Simulation summary

VSn2Pt2S10 (P-3m1) / rev-vdW-DF2 / cell volume per atom 20.0 Å^3/atom
Bi2Ta2O7 (Fd-3m, no. 227) / PBEsol / cell volume per atom 13.7 Å^3/atom
RuNi5Cu2 (P-6m2, no. 187), pressure: 2.5 GPa / SOGGA / cell volume per atom 10.9 Å^3/atom
RuCuPtAl (F-43m, no. 216) / SOGGA / cell volume per atom 13.6 Å^3/atom
NbW6 (C2/m) / MACE-MPA-0 (machine-learned potential) / cell volume per atom 16.3 Å^3/atom
TaCoGe2 (P4/nmm, no. 129) / r²SCAN / cell volume per atom 14.5 Å^3/atom
antiperovskite Sr3SnO (Pm-3m, no. 221), -2% (001) biaxial strain / MACE-MPA-0 (machine-learned potential) / cell volume per atom 26.7 Å^3/atom
ZrTi2MoZn2 (Cmmm, no. 65), uniaxial strain ∥ [001]: +3% / HSE12s / cell volume per atom 16.8 Å^3/atom
Nb3CrAl2C2 (P3m1, no. 156) / HSE06 / cell volume per atom 13.5 Å^3/atom
ScI3 (P63/m, no. 176), P63 starting geometry / PET-OMAD-S+D3(BJ) (machine-learned potential) (remark: doubtful: it relaxed to a cell whose proportions differ from the given one's by over 8%) / cell volume per atom 35.1 Å^3/atom
AgCu4NiSn2 (Pmm2, no. 25), uniaxial strain ∥ [010]: -1% / r²SCAN / cell volume per atom 14.6 Å^3/atom
infinite-layer SrCuO2 (P4/mmm, no. 123), uniaxial strain ∥ [001]: -1.5% / CHGNet 0.3.0 (machine-learned potential) / cell volume per atom 13.4 Å^3/atom
HgGa4As4S (R3m, no. 160), -2.4% (10-10) biaxial strain / PBEsol / cell volume per atom 22.4 Å^3/atom
Li2MnSiSe4 (I-42m, no. 121), +2.25% (001) biaxial strain / r²SCAN / cell volume per atom 23.5 Å^3/atom
Ca2Cu6P5 (I4/mmm, no. 139), -0.8% (001) biaxial strain / CHGNet 0.3.0 (machine-learned potential) / cell volume per atom 15.1 Å^3/atom
ScCr2Ge2 (I4/mmm) / r²SCAN / cell volume per atom 16.9 Å^3/atom
CaLaZn (I4mm, no. 107), uniaxial strain ∥ [100]: +0.8% / vdW-DF-C09 / cell volume per atom 28.6 Å^3/atom
NbWMn2 (P4/mmm, no. 123), P4/mmm chemical order, 67% hetero-pairs / MACE-MPA-0 (machine-learned potential) / cell volume per atom 13.9 Å^3/atom
Ti6IrBi (Pm-3, no. 200) / PBEsol / cell volume per atom 16.5 Å^3/atom
Mo2Co5Rh (Amm2, no. 38), +3% (010) biaxial strain / PBEsol / cell volume per atom 12.1 Å^3/atom
ZrCrIr6 (P4/mmm, no. 123) / PBEsol / cell volume per atom 14.4 Å^3/atom
YbRuIn2 (Cmcm, no. 63) / r²SCAN / cell volume per atom 21.4 Å^3/atom
C2H6Cl5SeTa (Cmc21, no. 36), -1% (001) biaxial strain / r²SCAN+D3(BJ) / cell volume per atom 17.0 Å^3/atom
TaVIr2 (P4/mmm), P4/mmm order with 0% unlike pairs / SevenNet-l3i5 (machine-learned potential) / cell volume per atom 15.0 Å^3/atom
Ba2ScBiN6 (P4/mmm, no. 123), uniaxial strain ∥ [110]: +0.8% / HISS / cell volume per atom 15.9 Å^3/atom
SnPo (F-43m) / r²SCAN+SOC / cell volume per atom 48.8 Å^3/atom
Rh2SiAs (Pmc21) / MACE-MPA-0 (machine-learned potential) / cell volume per atom 15.1 Å^3/atom
Al4GaSb5 (I-4, no. 82) / PBEsol / cell volume per atom 29.2 Å^3/atom
VTiTaGe3 (Imm2, no. 44), pressure: 10 GPa / r²SCAN / cell volume per atom 15.9 Å^3/atom
Au2CuSn (Fm-3m, no. 225) / SevenNet-0 (machine-learned potential) / cell volume per atom 18.3 Å^3/atom
Sn3S4Te2 (P3m1, no. 156), +2% (0001) biaxial strain / SCAN+rVV10 / cell volume per atom 26.5 Å^3/atom
CClN (I4mm, no. 107), pressure: 4 GPa / PBEsol+D3(BJ) / cell volume per atom 16.7 Å^3/atom [experimental value: CClN (Pmmn) at ambient pressure: volume = 21.63 Å³/atom (diffraction)]